Calculated properties

Task: estimate the r²SCAN result for TiCoNi2Al2 (space group Amm2) (-0.8% uniaxial strain along [010]).
Answer: volume 12.3 Å³/atom

Q: What does AM05 give for ZrWMo2N4 (space group P2/m)?
A: The volume is 10.3 Å³/atom.

Task: estimate the vdW-DF-cx result for tetragonal SnGeO$_{2}$ (space group P4/nmm, No. 129) ((001) in-plane biaxial strain of +1.5%).
Answer: volume 16.3 Å³/atom

Task: estimate the PET-OMat-S (machine-learned potential) result for tetragonal magnesium cadmium zinc telluride MgCd$_{2}$ZnTe$_{4}$ (space group I$\bar{4}$, No. 82) ((001) in-plane biaxial strain of +1%).
Answer: volume 34.3 Å³/atom

In experiments on SnO2 (P42/mnm), the volume is 11.92 Å³/atom (diffraction).
Q: What does r²SCAN give for SnO2 (space group P3221)?
A: The volume is 16.7 Å³/atom.

Task: estimate the GGA-PBE result for Pb2MgSe2Te (space group P-3m1) (+1.6% uniaxial strain along [0001]).
Answer: volume 28.7 Å³/atom

Task: estimate the GGA-PBE result for RuIn3 (space group P42/mnm).
Answer: volume 22.9 Å³/atom

Q: What does GGA-PBEsol give for anti-Ruddlesden–Popper Ca$_{4}$As$_{2}$O?
A: The volume is 22.1 Å³/atom.

Q: What does RPBE give for Mg3Li2Au (space group P-3m1) (+1.5% biaxial strain in the (10-10) plane)?
A: The volume is 19.4 Å³/atom.

Q: What does PET-OMat-S (machine-learned potential) give for tetragonal barium strontium titanium oxide BaSr$_{2}$Ti$_{3}$O$_{9}$ (space group P4/mmm, No. 123) ((001) in-plane biaxial strain of +0.8%)?
A: The volume is 12.7 Å³/atom.

Measurements on unstrained CoCrO4 (Cmcm) find a volume of 11.92 Å³/atom (diffraction).
Task: estimate the MACE-MPA-0 (machine-learned potential) result for CoCrO4 (space group Cmcm) (+1.6% biaxial strain in the (010) plane).
Answer: volume 13.0 Å³/atom

As measured, unstrained NaS (R-3m) has a volume of 26.23 Å³/atom (diffraction).
Q: What does GGA-PBEsol give for β-NaS (space group P63/mmc) (+1.5% biaxial strain in the (11-20) plane)?
A: The volume is 22.0 Å³/atom.

Task: estimate the r²SCAN result for B20 RuGe (space group P2$_{1}$3, No. 198) (6 GPa).
Answer: volume 13.9 Å³/atom

Task: estimate the GGA-PBE result for tetragonal copper aluminum gallium sulfide Cu$_{2}$AlGaS$_{4}$ (space group I$\bar{4}$, No. 82) ((001) in-plane biaxial strain of -2%).
Answer: volume 18.6 Å³/atom

Task: estimate the CHGNet 0.3.0 (machine-learned potential) result for Sc2In2AlN5 (space group C2/m) (+0.75% uniaxial strain along [010]).
Answer: volume 11.6 Å³/atom

Q: What does GGA-PBE give for tetragonal intermetallic Hf$_{2}$Cd (space group I4/mmm, No. 139)?
A: The volume is 22.0 Å³/atom.

Q: What does GGA-PBEsol give for orthorhombic zirconium copper mercury germanide Zr$_{4}$Cu$_{4}$HgGe (space group Cmmm, No. 65) ((010) in-plane biaxial strain of +1%)?
A: The volume is 16.9 Å³/atom.

Q: What does GGA-PBE give for orthorhombic silver bismuth oxide AgBiO$_{2}$ (space group Pmc2$_{1}$, No. 26) ((001) in-plane biaxial strain of +1%)?
A: The volume is 16.9 Å³/atom.

Experimentally, Ag2O (Pn-3m) has a volume of 17.50 Å³/atom (diffraction).
Q: What does LDA give for cuprite-type Ag$_{2}$O (space group Pn$\bar{3}$m, No. 224)?
A: The volume is 16.6 Å³/atom.

Task: estimate the LDA result for tetragonal indium lithium oxide InLiO (space group P4/mmm, No. 123) (7.5 GPa).
Answer: volume 11.9 Å³/atom

Q: What does PET-OMat-S (machine-learned potential) give for TiCoCuAg (space group P4mm)?
A: The volume is 14.2 Å³/atom.

Q: What does r²SCAN+SOC give for Ga4PN3 (space group P-43m)?
A: The volume is 13.4 Å³/atom.

Task: estimate the GGA-PBEsol result for In4P2AsSb (space group P-4m2).
Answer: volume 28.3 Å³/atom

Q: What does MACE-MPA-0 (machine-learned potential) give for rhombohedral lithium tantalum niobium oxide Li$_{2}$TaNbO$_{6}$ (space group R$\bar{3}$, No. 148) (uniaxially strained by -3% along [11$\bar{2}$0])?
A: The volume is 10.8 Å³/atom.